First-principles data

Compound; Symmetry; System; Functional; Remark; Result; measured
hcp Hf; P63/mmc; -; PBE; without LO-TO splitting; highest zone-center phonon 97 cm-1; -
orthorhombic Co2PtNi; Cmmm; -; PBEsol; -; volume 11.8 Å³/atom; -
hexagonal SnMoSe4; P-6m2; -3% biaxial strain in the (0001) plane; rev-vdW-DF2; -; strain normal to the (0001) plane 4.626 %; -
wurtzite copper monoiodide; -; +1% uniaxial strain along [0001]; MS2; -; "energy relative to the unstrained cell 0.539 meV/atom; uniaxial stress, positive in tension 0.655 GPa"; -
trigonal MgMnZn8O10; P3m1; -; PBE+U; -; magnetic moment 0.25 μB/atom; -
monoclinic SnGe2C3; Cm; -; LDA; doubtful: it includes the strain energy of another functional's geometry; energy relative to the Imm2 order 17.82 meV/atom; -
SnSi4Ge5; Imm2; +2% biaxial strain in the (001) plane, other dimensions held; PBEsol; -; "energy relative to the unstrained cell 8.679 meV/atom; mean in-plane stress, positive in tension 3.111 GPa"; -
MnP-type platinum monosilicide; -; -; PBEsol; without LO-TO splitting; highest zone-center phonon 405 cm-1; -
orthorhombic MgSnSiO5; Amm2; +2.4% uniaxial strain along [001]; PET-MAD-S 1.6 (machine-learned potential); -; "energy relative to the unstrained cell 4.138 meV/atom; uniaxial stress, positive in tension 4.958 GPa"; -
rhombohedral H2TaNbO6; R-3; -; SevenNet-l3i5 (machine-learned potential); -; lowest optical phonon at the zone centre (negative if imaginary) -1477 cm⁻¹; -
cubic WNi2Cu; Fm-3m; -; PET-OMat-S (machine-learned potential); -; volume 12.3 Å³/atom; -
Pb2SnHfO6; P4mm; -; r²SCAN+rVV10; -; calculated band gap 2.83 eV; -
tetragonal Li2GaAlGe2; P-4m2; -; PBE+D3; doubtful: it includes the strain energy of another functional's geometry; energy relative to the R3m order 0.318 meV/atom; -
CdZnSe2; P63mc; +1.5% biaxial strain in the (0001) plane; PBEsol; -; calculated smallest direct gap 0.638 eV; unstrained CdZnSe2 (alloy, F-43m): band gap 2.1 eV (experimental value quoted from Adachi's 2009 compilation)
monoclinic Au3Cu5Sn8; Pm; -; PBE; -; density of states within about 0.4 eV of the Fermi level 0.322 states/eV per atom; -
spinel magnesium gallium oxide; Fd-3m; at 1.5 GPa; PBEsol; without LO-TO splitting; highest zone-center phonon 691 cm-1; MgGa2O4 (alloy, Fd-3m) at ambient pressure: highest zone-centre phonon 744 cm⁻¹ (Raman)